Compound, Symmetry, Case, experiment, Functional, Remark, Result
ordered GaTe₀.₅Se₀.₅, "P3m1, no. 156", -, "GaTe0.5Se0.5 (alloy, monoclinic, C2/m): band gap = 1.8 eV (nanostructure, photoluminescence)", SCAN, -, theoretical largest energy gap near the Fermi level 0.570 eV; theoretical energy of the lowest unoccupied state relative to the highest occupied state 0.570 eV
Si5CGe4, R3m, "(11-20) surface, 3.8 Å film", -, DFT-r2SCAN, -, electron affinity 4.5 eV
LiCuIn2Se4, I-4, "neutral Cu-on-In antisite (site 2 of 2), 32-atom cell, from the pure elements", -, DFT-PBE, -, defect formation enthalpy ΔHf 1.8 eV
In2Ga3P5, Cm, -, -, DFT-PBE, -, shortest nearest-neighbor distance 2.378 Å
ordered Sn₀.₅Ge₀.₅, "F4̄3m, no. 216", "Sb_Sn, 1 in every 16 substituted", -, optB88-vdW, doubtful: it includes the strain energy of another functional's geometry, energy of substitution 0.5 eV
3R-CuYO₂, -, "(112̄0) surface plane, slab thickness = 3.5 Å", -, r2SCAN+rVV10, doubtful: it includes the strain energy of another functional's geometry, surface energy σ 1.1 J/m2
HfTaNb₂N₄, "Pmm2, no. 25", -, -, vdW-DF-C09, -, electronic density of states near the Fermi level (within about 0.4 eV) 0.299 states/eV per atom
NaAgO, F-43m, "(110) surface, 5.9 Å film", -, RPBE, -, electron affinity 3.1 eV
Mg₄Ni₃, "C2/m, no. 12", -, -, DFT-r2SCAN, -, atomic volume 16 Å3/atom
GaBi (gallium bismuthide), "P4/nmm, no. 129", "(100) surface plane, slab thickness = 4.7 Å", -, MS2, doubtful: it includes the strain energy of another functional's geometry, surface energy σ 0.5 J/m2
WMo₂, "P3̄m1, no. 164", "Nb_W, +1.2% biaxial strain in the (0001) plane (cubic {111}), 11.1% Nb substitution", -, DFT-PBEsol, -, cell length a 4.493 Å; c lattice constant 2.698 Å; mean dopant-site bond length (CN = 8) 2.751 Å; lattice volume change on a per-atom basis 0.200 %
ordered Sn₀.₂₅Si₀.₇₅, "C2/m, no. 12", "(100) surface plane, 9.9 Å film with H-terminated surfaces", -, rev-vdW-DF2, -, ionization energy 4.9 eV
MoB₄ (molybdenum tetraboride), "Immm, no. 71", "(110) surface plane, slab thickness = 5.1 Å", -, DFT-PBEsol, -, surface energy σ 2.3 J/m2
SnGeSi₁₀, "Pm, no. 6", -, -, PET-MAD-S 1.6 (machine-learned potential), -, atomic volume 21 Å3/atom
Al7InP6As2, C2, -, -, PET-MAD-S 1.6+D3(BJ) (machine-learned potential), -, enthalpy of formation -0.6 eV per atom
IrRu3, Imm2, -, -, DFT (LDA), doubtful: it includes the strain energy of another functional's geometry, mixing energy relative to Ru and Ir in the P63/mmc structure -62.81 meV/atom
MgCdZnTe₃, "P3m1, no. 156", "Zn_Mg× (site 2 of 2), 48-atom cell, chemical potentials of the pure elements", -, DFT-PBEsol, -, defect formation enthalpy ΔHf 0.9 eV
Nb2CN, Imm2, "(100) surface, 6.0 Å film", -, DFT-PBE, -, electronic density of states near the Fermi level (within about 0.2 eV) 0.693 states/eV per atom
ScSbSe₂Te, "R3m, no. 160", "2D slab, layer count 2", -, DFT (LDA), doubtful: the gap is so narrow that the bands may be crossed or inverted, theoretical direct band gap 0.019 eV
ordered Ga₀.₆Al₀.₄N, "I4̄m2, no. 119", "Zn_Al, with 25% zinc", "Ga0.6Al0.4N (alloy, wurtzite, P63mc): band gap = 4.22 eV (film, 295 K, optical transmission)", mBJ, -, theoretical largest energy gap near the Fermi level 2.965 eV; theoretical energy of the lowest unoccupied state relative to the highest occupied state 0.000 eV
TaNbN, "P31m, no. 157", "F_N (site 2 of 2), 1 in every 9 substituted", -, TPSS, -, electronic density of states near the Fermi level (within about 0.4 eV) 0.471 states/eV per atom
LiRuGa₂, "Fm3̄m, no. 225", "(110) surface plane, slab thickness = 10.7 Å", -, DFT (LDA), doubtful: it includes the strain energy of another functional's geometry, surface energy σ 1.3 J/m2
Co₂Ni₂Cu, "R3̄m, no. 166", "(101̄1) surface plane, slab thickness = 8.5 Å", -, r2SCAN+rVV10, -, work function φ 4.6 eV
TiHfCN, "R3m, no. 160", "(112̄0) surface plane, slab thickness = 4.7 Å", -, r2SCAN+SOC, doubtful: it includes the strain energy of another functional's geometry, surface energy σ 3.5 J/m2
NbV, "Cmmm, no. 65", "(010) surface plane, slab thickness = 13.9 Å", -, DFT-PBEsol, doubtful: it includes the strain energy of another functional's geometry, surface energy σ 2.4 J/m2
LiBiHfTiO₆, "R3, no. 146", -, -, DFT-PBE, doubtful: it includes the strain energy of another functional's geometry, enthalpy of formation -2.6 eV per atom
ordered Mg₀.₅Cd₀.₅Te, "Cm, no. 8", -, -, PBEsol+D3(BJ), -, theoretical band gap Eg 1.3 eV
WSSe, "R3m, no. 160", "2D slab, layer count 2", "WSSe (R3m): optical gap = 1.84 eV (film, 1 layer, photoluminescence band centre)", rSCAN, -, theoretical band gap Eg 1.1 eV
Ge5SnN8, Pm, "neutral N vacancy (site 4 of 8), 28-atom cell", -, DFT-r2SCAN, "doubtful: the moment doesn't fit the electron count, so bands are partly filled on this k-mesh", theoretical largest energy gap near the Fermi level 0.603 eV; theoretical energy of the lowest unoccupied state relative to the highest occupied state 0.000 eV
Ni₃Zn₂Al, "P4/mmm, no. 123", "(101) surface plane, slab thickness = 10.7 Å", -, MACE-MPA-0 (machine-learned potential), -, surface energy σ 1.9 J/m2
diamond cubic silicon, "Fd3̄m, no. 227", -, "smallest direct gap = 3.5 eV (298 K, at zone centre)", DFT-HSE06, -, theoretical direct band gap 3.352 eV
ordered ZnS₀.₅Se₀.₅, "P3m1, no. 156", "(112̄0) surface plane, slab thickness = 7.8 Å", -, PET-OMAD-S+D3(BJ) (machine-learned potential), -, surface energy σ 0.6 J/m2